First-principles data

hcp Tm (No. 194) / DFT (PBE) / bulk modulus 46 GPa; vs measured: bulk modulus = 44.5 GPa (hcp, 300 K, adiabatic)
hexagonal close-packed Ti / MS2 / isotropic shear modulus 61.0 GPa / isotropic Young's modulus 157 GPa / isotropic Poisson's ratio 0.285 / elastic constant C11 205 GPa / elastic constant C12 83.1 GPa / elastic constant C13 77.2 GPa; vs measured: shear modulus = 44.8 GPa (99.0% Ti), Young's modulus = 107 GPa (in tension), Poisson's ratio = 0.34 (>99% pure), C11 = 162.4 GPa (α, hexagonal close-packed, single crystal, 298 K, adiabatic), C12 = 92 GPa (hcp, single crystal, 298 K), C13 = 68 GPa (hcp, single crystal, 73 K)
rock-salt SrS (Fm-3m) / DFT (PBE) / lattice constant a 6.057 Å; vs measured: a = 6.02 Å (cubic)
corundum-type Mg₄Ta₂O₉ / rev-vdW-DF2 / lattice constant a 5.181 Å / lattice constant c 14.086 Å; vs measured: a = 5.161, c = 14.043 Å
tetragonal ScAg₂ (No. 139) / rev-vdW-DF2 / formation energy -0.34 eV/atom
SbSeI (Pnma) / r2SCAN+rVV10, harmonic (remark: without LO-TO splitting) / highest zone-center phonon frequency 218 cm-1; vs measured: SbSeI (Pnma): highest zone-centre phonon = 207 cm⁻¹ (film, Raman)
triclinic AgBiP₂S₆ (No. 2) / AM05 (remark: it relaxed far from the starting structure) / lattice constant a 6.401 Å / lattice constant b 7.489 Å / lattice constant c 9.963 Å / cell angle α 96.32 degrees / cell angle β 89.47 degrees / cell angle γ 97.73 degrees; vs measured: a = 6.383, b = 7.144, c = 9.537 Å (single crystal, 298 K, single-crystal X-ray diffraction, on the paper's own axes)
TlBiTe2 (R-3m), on the r2SCAN+rVV10 structure / G0W0@PBE / computed band gap 0.69 eV
ZnCr2Se4 (Fd-3m) / BEEF-vdW / net magnetic moment 0.86 μB/atom; vs measured: saturation moment per atom = 0.8571 μB (spinel, 2 K, magnetisation)
trigonal Cs₃Bi₂Br₉ (No. 164) / r2SCAN+D4 / lattice constant a 7.970 Å / lattice constant c 9.875 Å; vs measured: a = 7.967, c = 9.842 Å (layered vacancy-ordered perovskite, 300 K, powder XRD)
orthorhombic NaAsSe₂ (No. 61) / revPBE+D3 (remark: it relaxed far from the starting structure) / volume 23.6 Å³/atom; vs measured: volume = 26.13 Å³/atom (diffraction)
Ba6Al4(B6O13)(B6O14)(BO3)2 (P-1), on the r2SCAN structure / B3LYP / computed least direct gap 6.61 eV